DFT results

Co₃Cu₂(001) surface (space group Immm, no. 71), t_film = 6.3 Å by MACE-MPA-0 (machine-learned potential) -> specific surface energy 1.6 J/m2
ordered TiGe₀.₂₅Si₁.₇₅ (space group C2, no. 5) by PBEsol -> lattice constant a 8.542 Å, lattice constant b 8.239 Å, c-axis lattice parameter 4.792 Å
HfSnS₄, free-standing 2D crystal by PBE -> calculated band-gap energy 0.4 eV
HfGa (space group P-6m2) by PBE -> E_form -0.3 eV/atom
ordered Ge₀.₅Si₀.₅O₂ (space group C222₁, no. 20), substitutional Fe on the Si site (Fe(Si)), 1/4 substitution by HSE06 -> calculated ε(lowest unoccupied) − ε(highest occupied) 2.475 eV, net magnetic moment of the simulation cell (spin only) 4 Bohr magnetons, maximum atom-resolved spin moment 3.369 Bohr magnetons
CdTeMoO6 (space group P-421m) by r2SCAN+D3(BJ) -> lattice constant a 5.266 Å, c-axis lattice parameter 9.010 Å, ρ 5.741 g/cm³, average nearest-neighbor distance ⟨d_NN⟩ 1.864 Å, average interlayer spacing 9.010 Å [expt.: a = 5.286, c = 9.066 Å (293 K, diffraction), density 5.59 g/cm³ (tetragonal, directly measured density)]
NaCl-type HfC by PBEsol -> lattice constant a 4.605 Å, ρ 12.96 g/cm³, average nearest-neighbor distance ⟨d_NN⟩ 2.302 Å, minimum interatomic distance 2.302 Å [expt.: a = 4.635 Å, density 12.6 g/cm³ (298 K)]
HfZr₂TaS₈, substitutional Lu on the Zr site (Lu(Zr)) (site 1 of 2) in a sheet, 1/4 substitution by r2SCAN -> vacuum work function 5.3 eV
WMoSTe3 (space group C2/m), sheet, 1 layer by HSE06 (remark: doubtful) -> VBM depth below vacuum 5.0 eV
calcite-type FeBO₃, neutral H interstitial (Hᵢ), supercell of 40 atoms by PBE -> largest atomic shift in the host crystal 0.186 Å
B33 ZrNi(001) surface (space group Cmcm, no. 63), t_film = 12.2 Å by PBEsol (remark: doubtful: it includes the strain energy of another functional's geometry) -> specific surface energy 2.3 J/m2
beta-HfNI, free-standing 2D crystal, 2-layer by LDA -> VBM depth below vacuum 5.2 eV
ordered PtSe₁.₂₅Te₀.₇₅ (space group P3m1, no. 156) by revTPSS -> DOS near E_F (about ±0.4 eV) 0.325 states/eV per atom
A-type Lu₂O₃(10-11) surface, t_film = 10.9 Å by revPBE+D3 -> VBM depth below vacuum 1.5 eV
Ge (space group Ia-3), (110) surface, 4.9 Å film, hydrogen-capped by LDA (remark: doubtful: it includes the strain energy of another functional's geometry) -> surface energy referenced to the bulk and molecular H₂ 0.077 J/m2
BiSb3Se2Te4, Ge substituting for Sb (site 1 of 3) in a sheet, 1 in 6 by PBEsol (remark: doubtful) -> substitutional energy 0.6 eV
4H(b)-TaSe₂, free-standing 2D crystal, 1 layer thick by LDA (remark: doubtful: it includes the strain energy of another functional's geometry) -> E_form -0.7 eV/atom
B2 CoAl(110) surface, t_film = 7.9 Å by r2SCAN (remark: doubtful: it includes the strain energy of another functional's geometry) -> specific surface energy 2.5 J/m2
ReMoO₆ (space group P4mm, no. 99), substitutional Ta on the Mo site (Ta(Mo)), 1/4 substitution by PBEsol (remark: doubtful) -> c-axis lattice parameter 3.841 Å, volume change per atom 1.315 %
rhombohedral ZnIn₂S₄ by r2SCAN+D4 -> calculated largest E_g near the Fermi energy 0.625 eV, calculated ε(lowest unoccupied) − ε(highest occupied) 0.625 eV [expt.: band gap 2.86 eV (300 K, direct, allowed, optical)]
SrPtSb (space group P-6m2, no. 187), neutral Sb vacancy defect (Vac(Sb)), +0.75% biaxial epitaxial strain on (0001) (ordered-phase indexing), 24-atom simulation cell, elemental phases as reference by PBE (remark: doubtful: it includes the strain energy of another functional's geometry) -> formation energy E_f 2.6 eV
Cd₅S₂Se₂Te(100) surface (space group Imm2, no. 44), t_film = 4.3 Å by PBEsol -> electron affinity 3.7 eV
B₄N₃P (space group Cm, no. 8) by PBEsol -> calculated band-gap energy 0.7 eV
Ru3CoAl6 (space group P3m1), neutral Co interstitial, 30-atom cell, from the pure elements by PET-OMat-S (machine-learned potential) -> formation energy E_f -1.7 eV